Calculated properties

Within HSE06, orthorhombic Ca₂Ge is found to have an atomic volume of 28.1 A^3/atom. Experimentally, Ca2Ge (P63mc) has a volume of 31.39 Å³/atom (diffraction).
Within revPBE, delafossite CoPdO₂ is found to have an atomic volume of 10.8 A^3/atom.
Within vdW-DF3-opt2, HoNiSb (F-43m) is found to have an atomic volume of 20.6 A^3/atom. When HoNiSb (F-43m) is measured, the volume is 20.74 Å³/atom (diffraction).
cotunnite-type BaH₂ was studied in PBEsol, where its atomic volume equals 17.5 A^3/atom. Experiment gives it a volume of 18.54 Å³/atom (diffraction).